First-principles data

[r2SCAN+rVV10] tetragonal BaMgI4 (I41/a): D_calc = 4.42 g/cm³, decomposition energy (negative if stable) = 47 meV per atom, E_coh = 3.25 eV per atom
[r2SCANh] ilmenite-type magnesium titanium trioxide: heat of formation = -3.3 eV per atom [experiment: formation enthalpy -3.26 eV/atom (298 K, Kubaschewski's thermochemical tables)]